{"formula": "SrTa₂O₆", "sg": "Pnma", "xc": "HSE06", "E_f [eV/atom]": -3.13}
{"formula": "Ga₂Sn₂S₅", "sg": "Pna2₁", "lab value": "a = 12.41, b = 6.22, c = 10.88 Å (diffraction, on the paper's own axes)", "xc": "revPBE+D3", "unit-cell edge length a [angstrom]": 12.182, "b lattice parameter [angstrom]": 6.150, "unit-cell parameter c [angstrom]": 10.750}
{"formula": "CuAlTe2", "sg": "I-42d", "lab value": "a = 5.967, c = 11.8 Å", "xc": "HSE06", "unit-cell edge length a [angstrom]": 6.074, "unit-cell parameter c [angstrom]": 12.000}
{"formula": "α-NbO₂", "lab value": "volume 11.59 Å³/atom (diffraction)", "xc": "B3LYP", "V/N [Å³/atom]": 12.0}